Task: estimate the GGA-PBEsol result for the (10-10) surface of Ga3ScAl2N6 (space group P31m) (9.8 Å film).
Answer: conduction band minimum below the vacuum level 3.81 eV

Task: estimate the LDA result for a (10$\bar{1}$0)-oriented surface of wurtzite InN (space group No. 186) (12.3 Å slab).
Answer: conduction band minimum below the vacuum level 5.03 eV
Measurements on InN (P63mc) find an electron affinity of 5.8 eV (approximate).

Q: What does GGA-PBE give for a nanosheet of Ga$_2$BiSbTe$_6$ (remark: doubtful)?
A: The conduction band minimum below the vacuum level is 4.50 eV.

Task: estimate the GGA-PBEsol result for a (010)-oriented surface of Y$_4$InN$_5$ (space group No. 71) (7.3 Å slab).
Answer: conduction band minimum below the vacuum level 2.77 eV

Task: estimate the HSE06@PBE result for a (110)-oriented surface of zinc-blende AlN (10.8 Å slab).
Answer: conduction band minimum below the vacuum level 2.67 eV
Experimentally, AlN (phase not stated) has an electron affinity of 1.9 eV (clean surface, approximate).

Task: estimate the GGA-PBE result for a (110)-oriented surface of YScN$_2$ (space group No. 123) (7.1 Å slab).
Answer: conduction band minimum below the vacuum level 2.97 eV

Task: estimate the r2SCAN+D3(BJ) result for a nanosheet of Ga$_2$SeS (space group No. 164) (1-layer) (remark: doubtful).
Answer: conduction band minimum below the vacuum level 3.78 eV

Task: estimate the GGA-PBEsol result for a (11$\bar{2}$0)-oriented surface of B$_2$NP (space group No. 156) (8.7 Å slab).
Answer: conduction band minimum below the vacuum level 3.97 eV

Q: What does GGA-PBEsol give for a (0001)-oriented surface of alpha-quartz SiO$_2$ (space group No. 154) (5.5 Å slab)?
A: The conduction band minimum below the vacuum level is 4.74 eV.
In experiments on SiO2 (amorphous), the electron affinity is 0.9 eV (298 K).

Task: estimate the LDA result for a (111)-oriented surface of alpha-Ge (H-terminated 6.6 Å slab).
Answer: conduction band minimum below the vacuum level 3.30 eV

Task: estimate the GGA-PBE result for a (100)-oriented surface of rutile (TiO$_2$) (4.6 Å slab).
Answer: conduction band minimum below the vacuum level 4.75 eV
In experiments on TiO2 (rutile, P42/mnm), the electron affinity is 3.9 eV (approximate).

Q: What does GGA-PBE give for a (110) surface slab of InSb (t ≈ 11 Å, outermost Sb atoms replaced with P)?
A: The conduction band minimum below the vacuum level is 4.32 eV.

Task: estimate the r²SCAN result for a (11$\bar{2}$0)-oriented surface of InGa$_3$AlP$_5$ (space group No. 160) (7.8 Å slab).
Answer: conduction band minimum below the vacuum level 4.05 eV

Q: What does PBE0@PBE give for the (110) surface of zinc-blende ZnSe (space group F-43m) (8.0 Å film)?
A: The conduction band minimum below the vacuum level is 3.14 eV.
Measurements on it find an electron affinity of 4.12 eV ((110) face, photoemission ionisation energy minus band gap).

Q: What does GGA-PBEsol give for a (100)-oriented surface of Si$_2$CGe (space group No. 31) (6.7 Å slab)?
A: The conduction band minimum below the vacuum level is 4.43 eV.

Task: estimate the PBEsol+D3 result for a nanosheet of alpha-Bi$_2$Se$_3$ (1-layer).
Answer: conduction band minimum below the vacuum level 5.11 eV

Task: estimate the LDA result for a nanosheet of SnSSe (space group No. 12) (1-layer).
Answer: conduction band minimum below the vacuum level 5.49 eV

Task: estimate the GGA-PBE result for a (010)-oriented surface of TaNbO$_5$ (space group No. 11) (3.8 Å slab).
Answer: conduction band minimum below the vacuum level 3.89 eV

Q: What does GGA-PBE give for a (100)-oriented surface of SnGeO$_4$ (space group No. 65) (9.8 Å slab)?
A: The conduction band minimum below the vacuum level is 7.18 eV.

Q: What does GGA-PBEsol give for a (100)-oriented surface of Cd$_3$SeS$_2$ (space group No. 44) (10.4 Å slab)?
A: The conduction band minimum below the vacuum level is 4.41 eV.

Q: What does HSEsol give for a nanosheet of Sb$_2$SeTe$_2$ (space group No. 160) (2 ML) (remark: doubtful)?
A: The conduction band minimum below the vacuum level is 5.20 eV.

Q: What does optB88-vdW give for a nanosheet of MoSSe (space group No. 164) (2 ML)?
A: The conduction band minimum below the vacuum level is 3.96 eV.

Q: What does r²SCAN give for the (11-20) surface of RbLuOS (space group R3m) (7.4 Å film)?
A: The conduction band minimum below the vacuum level is 1.52 eV.

Task: estimate the PBE+D3(BJ) result for a nanosheet of InGaSe$_2$ (space group No. 164) (3 ML) (remark: doubtful).
Answer: conduction band minimum below the vacuum level 4.64 eV

Q: What does GGA-PBEsol give for the (110) surface of HfSiO4 (space group F-43m) (8.7 Å film)?
A: The conduction band minimum below the vacuum level is 5.02 eV.

Task: estimate the vdW-DF result for a (10$\bar{1}$0)-oriented surface of hexagonal diamond (C) (H-terminated 8.7 Å slab).
Answer: conduction band minimum below the vacuum level 0.47 eV

Task: estimate the r²SCAN result for the (010) surface of PbSO3 (space group P21/m) (5.3 Å film).
Answer: conduction band minimum below the vacuum level 2.60 eV

Q: What does PBE+D3(BJ) give for a (11$\bar{2}$0)-oriented surface of GaN (space group No. 166) (9.4 Å slab)?
A: The conduction band minimum below the vacuum level is 3.62 eV.
As measured, GaN (P63mc) has an electron affinity of 4.1 eV.

Task: estimate the LDA result for a (100)-oriented surface of In$_2$GaAs$_3$ (space group No. 119) (6.2 Å slab).
Answer: conduction band minimum below the vacuum level 4.90 eV

Q: What does HSE06@PBE give for the (110) surface of AlTaO4 (space group I41md) (6.9 Å film)?
A: The conduction band minimum below the vacuum level is 3.78 eV.

Task: estimate the PBE+D4 result for a sheet of Bi2Sb2Se3S3 (space group Cm) (2 layers) (remark: doubtful).
Answer: conduction band minimum below the vacuum level 5.35 eV

Task: estimate the GGA-PBEsol result for a (110)-oriented surface of HgTe (space group No. 216) (6.9 Å slab).
Answer: conduction band minimum below the vacuum level 4.11 eV
As measured, HgTe (F-43m) has an electron affinity of 5.5 eV.